First-principles data

formula & space group & experimental value & method & volume [Å³ per atom] \\
\hline
Pd4Pt2B & No. 70 & - & r2SCAN meta-GGA & 14.1 \\
Sc2Co3Ga4 & No. 69 & - & r2SCAN meta-GGA & 14.9 \\
ScHf2Ga9 & P4/mmm & - & r2SCAN meta-GGA & 16.8 \\
CsZnNpSe3 & No. 63 & - & r²SCAN+rVV10 & 31.0 \\
K2SnP2O7 & No. 14 & - & r2SCAN meta-GGA & 16.0 \\
Y4Pt3Cu & Pmm2 & - & r2SCAN meta-GGA & 22.1 \\
Y2Ni2Sn & No. 71 & - & r2SCAN meta-GGA & 19.8 \\
GaPO4 & No. 148 & GaPO4 (P3121): volume 12.60 Å³/atom (173 K, diffraction) & r2SCAN meta-GGA & 23.5 \\
Bi5Al3Cl12 & No. 167 & volume 30.56 Å³/atom (diffraction) & r²SCAN+rVV10 & 29.7 \\
TlVI3 & No. 15 & - & r²SCAN+U+rVV10 & 35.4 \\
Zr4Rh3Pd & Pm & - & r2SCAN meta-GGA & 18.3 \\
W2OsB2 & No. 58 & - & r2SCAN meta-GGA & 11.2 \\
Na5OI2Br & No. 71 & - & r²SCAN+rVV10 & 25.4 \\
K2TlPu3O12 & R-3m & - & r²SCAN+U & 17.3 \\
LaRu3B2 & P6/mmm & volume 13.63 Å³/atom (diffraction) & r2SCAN meta-GGA & 13.6 \\
SrRhBi & P21/m & - & r²SCAN+rVV10 & 29.4 \\